| crystal | symmetry | case | method | remark | result | measured |
|---|---|---|---|---|---|---|
| Cd2HgSTe2 | Imm2 | (010) surface, 6.7 Å film | PBEsol | - | calculated energy band gap 0.84 eV | - |
| B33 NiZr | - | - | LDA | - | density of states within about 0.2 eV of the Fermi energy 0.714 states/eV per atom; average Fermi velocity 3.055 10⁵ m/s | - |
| CdCuBe₄ | F4̄3m | neutral Be-site vacancy (VBe), 24 atoms per supercell, pure elements as reference | WC | doubtful: it includes the strain energy of another functional's geometry | E_f 0.96 eV | - |
| GeBiSbTe₄ | C2/m | two-dimensional crystal, 1 layer thick | r²SCAN+rVV10 | - | conduction band minimum below the vacuum level 4.18 eV | - |
| Li₄NH (lithium nitride hydride) | I4₁/a | (0 0 1) surface, slab thickness = 4.9 Å | LDA | - | VBM depth below vacuum 2.75 eV | - |
| AuTlSe2 | I-4m2 | - | PBEsol | - | V/N 24.4 Å^3/atom | - |
| Zr₆CN₅ | C2/m | - | SevenNet-0 (machine-learned potential) | without LO-TO splitting | top zone-centre optical mode 539 cm-1 | - |
| BeCu3O4 | P3m1 | N substituting for O (site 1 of 4), 25% N | PBEsol | - | a-axis lattice constant 3.198 Å; lattice parameter c 9.048 Å; mean dopant-site bond length (CN = 4) 1.875 Å; per-atom volume change ΔV/V0 2.824 % | - |
| GaSb (gallium(III) antimonide) | P4/mmm | (1 1 0) surface, slab thickness = 11.6 Å | PBE | - | surface energy per unit area 0.30 J m⁻² | - |
| MoSnCdO₆ | P312 | neutral H interstitial (Hᵢ), 27-atom simulation cell | PBE | - | maximum displacement of a host atom from its unrelaxed position 0.246 Å | - |
| AlGa₂P₃(0 1 0) | Imm2 | slab thickness = 11.7 Å | r²SCAN+D3(BJ) | - | VBM depth below vacuum 5.74 eV | - |
| Zn₃MgO₄(0 1 0) | Amm2 | slab thickness = 11.7 Å | PBEsol | - | VBM depth below vacuum 5.97 eV | - |
| WMoO6 | P4mm | neutral W-on-Mo antisite, 32-atom cell | PBE | - | average displacement of first-nearest-neighbor atoms away from the defect site 0.006 Å; maximum displacement of a host atom from its unrelaxed position 0.014 Å | - |
| MoS₂ (molybdenum(IV) sulfide) | - | neutral Mo-site vacancy (VMo) in a sheet, 36-atom simulation cell, Mo-rich chemical potentials | MACE-MPA-0 (machine-learned potential) | - | E_f 5.10 eV | - |
| Ga3N2P | P3m1 | neutral N vacancy (site 1 of 4), 36-atom cell | PBEsol | - | density of states within about 0.4 eV of the Fermi energy 0.143 states/eV per atom | - |
| alpha-cristobalite-like carbon dioxide(1 0 0) | P4₁2₁2 | slab thickness = 8.0 Å | LDA | - | conduction band minimum below the vacuum level 4.14 eV | - |
| ScAlN2 | P3m1 | (11-20) surface, 10.0 Å film | revPBE | - | conduction band minimum below the vacuum level 1.48 eV | - |
| TaMoS2Se2 | P3m1 | neutral Mo-on-Ta antisite, under -1.5% of biaxial strain in the (0001) plane, 24-atom cell | r²SCAN+rVV10 | - | density of states within about 0.4 eV of the Fermi energy 0.290 states/eV per atom | - |
| SnHfO₄ | Cmmm | - | PBEsol | - | ε(0) 16.9 | - |
| ZrTiO₄ (zirconium titanate) | C2/m | Nb replacing Ti (NbTi), 1-in-6 replacement | PBE | doubtful: it includes the strain energy of another functional's geometry | substitutional energy 1.72 eV | - |
| Ga5As4Sb | Imm2 | (100) surface, 8.1 Å film | PET-OMat-S (machine-learned potential) | - | surface energy per unit area 0.50 J m⁻² | - |
| NiAs-type NiBi | - | - | PBEsol | - | a-axis lattice constant 4.102 Å; lattice parameter c 5.174 Å; mass per unit volume 11.79 g/cm³; mean nearest-neighbour distance 2.643 Å; average distance from Bi to its 6 nearest neighbors 2.699 Å | a = 4.07, c = 5.34 Å (NiAs type, 55 at% Ni) |
| wulfenite (PbMoO4) | I41/a | - | r²SCAN | - | formation energy per atom -2.02 eV per atom | formation enthalpy = -1051.9 kJ/mol (wulfenite, 298.15 K) |
| HfSiC₂ | P3m1 | As replacing C (AsC) (next to 1 Si), 1-in-16 replacement | PET-OMat-S (machine-learned potential) | - | substitutional energy 2.67 eV | - |
| SnGeO₄ | Pc | Al replacing Ge (AlGe), 1-in-4 replacement | r²SCAN | - | total spin magnetic moment of the cell 1 μ_B; max. atomic spin moment ms 0.424 μ_B | - |
| CdAl2O4 | Cmcm | - | PBEsol | - | formation energy per atom -2.46 eV per atom | CdAl2O4 (cubic): formation enthalpy = -1916.9 kJ/mol, or -2.8382 eV/atom (298 K) |
| ZnCl₂ (zinc dichloride) | R3̄m | two-dimensional crystal, 4-layer slab | HSE06@PBE | - | conduction band minimum below the vacuum level 3.13 eV | - |
| Cd₂NF(112̄0) | R3̄m | slab thickness = 3.5 Å | LDA | - | calculated energy band gap 0.00 eV | bulk Cd2NF (alloy, Fm-3m): optical gap = 2.48 eV (298 K, UV-vis diffuse reflectance) |
| W₂Ta₂CN | P2/m | neutral W-site vacancy (VW), 24-atom simulation cell | r²SCAN | - | density of states within about 0.4 eV of the Fermi energy 0.384 states/eV per atom | - |
| HgCdSTe(112̄0) | P3m1 | slab thickness = 8.7 Å | LDA | - | VBM depth below vacuum 5.67 eV | - |
| AlSb | F-43m | (110) surface, 10.9 Å film | r²SCAN | - | conduction band minimum below the vacuum level 4.27 eV | electron affinity = 3.6 eV ((110) face, photoelectric threshold minus the band gap) |
| HfTaSe4 | P2/m | sheet, 2 layers | LDA | - | density of states within about 0.2 eV of the Fermi energy 0.400 states/eV per atom | - |